Task: estimate the r2SCAN meta-GGA result for a (001) slab of Sn₂ZnBa (space group Cmcm) (slab thickness = 9.5 Å).
Answer: calculated band gap 0.00 eV

Task: estimate the HSEsol result for a (010) film of Rh3CuZn2 (about 13 Å thick ({110} on the underlying cubic axes), with Au for the outermost Cu).
Answer: work function 5.27 eV

Task: estimate the r²SCAN+rVV10 result for Ga(Hf) in dihafnium sulfide (Hf₂S) (space group P6₃/mmc) (substitution level 1/16).
Answer: density of states within about 0.4 eV of the Fermi level 0.365 states/eV per atom

Q: What does GGA-PBEsol give for Al₃Sc₄YN₈ (space group R3m)?
A: The formation energy is -1.66 eV/atom.

Q: What does r2SCAN meta-GGA give for Ti(Co) in SnCo₂Mn (space group Fm-3m) (substitution level 1/16)?
A: The lattice constant a is 5.994 Å, the mean distance from the doped site to its 8 nearest neighbours is 2.693 Å and the change in volume per atom is 2.208 %.

Q: What does mBEEF give for pentatitanium trisilicide (Ti₅Si₃) (space group P6₃/mcm)?
A: The density of states within about 0.4 eV of the Fermi level is 0.641 states/eV per atom.

Task: estimate the HSE06 hybrid DFT result for a (110) slab of CoRuY₂ (space group Fm-3m) (slab thickness = 9.4 Å).
Answer: density of states within about 0.2 eV of the Fermi level 0.521 states/eV per atom, spin polarisation near the Fermi level -16.75 % and largest spin moment on one atom 1.825 μB

Q: What does r2SCAN meta-GGA give for a (100) slab of ordered In₀.₆Al₀.₄P₀.₄As₀.₆ (space group Imm2) (slab thickness = 6.2 Å)?
A: The calculated band gap is 0.63 eV.

Task: estimate the optB86b-vdW result for neutral V(Te) in ordered PtSe₁.₅Te₀.₅ (space group P2/m) (relative to the pure elements, supercell of 24 atoms) (remark: doubtful: it includes the strain energy of another functional's geometry).
Answer: formation energy 1.79 eV

Task: estimate the HSE03 result for Bi(Pd) in CsCl-type InPd (substitution level 1/16).
Answer: density of states within about 0.4 eV of the Fermi level 0.286 states/eV per atom

Task: estimate the GGA-PBEsol result for PtIr₂Fe (space group I-4m2).
Answer: density of states within about 0.4 eV of the Fermi level 1.066 states/eV per atom, spin polarisation near the Fermi level -9.28 % and largest spin moment on one atom 2.789 μB

In the lab, Co2TiO4 (alloy, Fd-3m) shows an ordered moment of 2.11 μB (for Co, 1.6 K, neutron powder diffraction).
Q: What does BLYP give for inverse spinel cobalt orthotitanate (space group Imma) (remark: not the ground state)?
A: The largest spin moment on one atom is 2.537 μB.

Q: What does HSE06 hybrid DFT give for a (110) slab of AgNiMg₂ (space group P4/mmm) (slab thickness = 6.5 Å)?
A: The work function is 3.92 eV.

Q: What does HSE06 hybrid DFT give for SrBaPBr (space group R3m)?
A: The lattice constant a is 4.575 Å, the lattice constant c is 23.04 Å, the density is 4.006 g/cm³, the mean distance to the nearest neighbour is 3.154 Å and the shortest distance between two atoms is 3.045 Å.

Q: What does DFT-LDA give for Zn(Al) (site 1 of 2) in AlCoTi (space group P6₃/mmc) (substitution level 1/12) (remark: doubtful: it includes the strain energy of another functional's geometry)?
A: The substitution energy is 0.47 eV.

Task: estimate the GGA-PBEsol result for a (100) slab of ZrFe₂Si₂ (space group I4/mmm) (slab thickness = 5.7 Å).
Answer: density of states within about 0.2 eV of the Fermi level 1.074 states/eV per atom, spin polarisation near the Fermi level -29.67 % and largest spin moment on one atom 1.325 μB

Q: What does MACE-MPA-0 (machine-learned potential) give for neutral V(In) (site 3 of 3) in In₆Au₇Sb₂ (space group P-3m1) (relative to the pure elements, supercell of 45 atoms)?
A: The formation energy is 0.75 eV.

Task: estimate the MS1 result for a neutral As vacancy (site 2 of 2) in In2Al2NAs3 (space group Amm2) (32-atom cell, from the pure elements) (remark: doubtful: it includes the strain energy of another functional's geometry).
Answer: formation energy 0.99 eV

Q: What does PET-OMat-S (machine-learned potential) give for Pb₄CaS₅ (space group Immm)?
A: The bulk modulus is 54 GPa.

Q: What does r2SCAN meta-GGA give for Zr substituting for Cu (site 2 of 2) in kesterite Cu2ZnSnSe4 (space group I-4) (1 in 10)?
A: The lattice constant a is 5.784 Å, the lattice constant c is 11.43 Å, the mean distance from the doped site to its 4 nearest neighbours is 2.549 Å and the change in volume per atom is 3.495 %.

Task: estimate the GGA-PBEsol result for rock-salt gallium telluride.
Answer: lattice constant a 5.806 Å

Task: estimate the PET-OMAD-S (machine-learned potential) result for a (100) slab of MoZrN (space group P4/nmm) (slab thickness = 11.2 Å).
Answer: surface energy 3.02 J/m2

Task: estimate the HSE06 hybrid DFT result for the (100) surface of Pd3Ni (space group I4/mmm) (5.7 Å film) (remark: doubtful: the cells may be in different spin or electronic states, so their differences needn't come from the stated change).
Answer: density of states within about 0.2 eV of the Fermi level 0.341 states/eV per atom, spin polarisation near the Fermi level -39.80 % and largest spin moment on one atom 1.547 μB

Task: estimate the GGA-PBEsol result for a (10-10) slab of W₃V₄Ti₂ (space group P-3m1) (slab thickness = 11.3 Å).
Answer: work function 3.86 eV